IrSbTe (space group P2<sub>1</sub>3, #198) by a Pourbaix diagram (r2SCAN+rVV10, with tabulated energies of ions and oxides) => largest driving force to decompose in water at pH 13 from −0.7 to 0.7 V 0.76 eV per atom
K2TlTaS4 (space group I-42m) by r2SCAN => density 4.22 g/cm³, energy above competing phases 18 meV/atom, cohesive energy 4.19 eV/atom
Li4Y3Si4 (space group Immm) by PBE => net magnetic moment 0.0 μB per atom
Y<sub>2</sub>Na<sub>5</sub>Te<sub>4</sub>Cl<sub>3</sub> (space group P3m1, #156) by r2SCAN => volume 28 Å³ per atom